Computed values

Task: estimate the LC-ωPBE result for c-boron monoarsenide (single point on the r2SCAN geometry).
Answer: calculated bandgap energy 6.2 eV
In experiments on it, the band gap is 1.82 eV (zincblende).

Task: estimate the BLYP result for AgVO₂(IO₃)₂ in Pccn (remark: it relaxed far from the starting structure).
Answer: cell parameter a 11.062 Å, lattice constant b 19.962 Å and lattice parameter c 14.383 Å

Task: estimate the LAK result for CsLiSO4 in Pnma.
Answer: cell parameter a 8.614 Å, lattice constant b 5.431 Å and lattice parameter c 9.540 Å
Experiment gives it a = 8.809, b = 5.449, c = 9.444 Å (diffraction, on the paper's own axes).

Task: estimate the DFT-LDA result for sodium ferrite (NaFeO₂) in Pna2₁.
Answer: cell parameter a 5.555 Å, lattice constant b 6.846 Å and lattice parameter c 5.297 Å
As measured, it has a = 5.672, b = 7.136, c = 5.377 Å (diffraction, on the paper's own axes).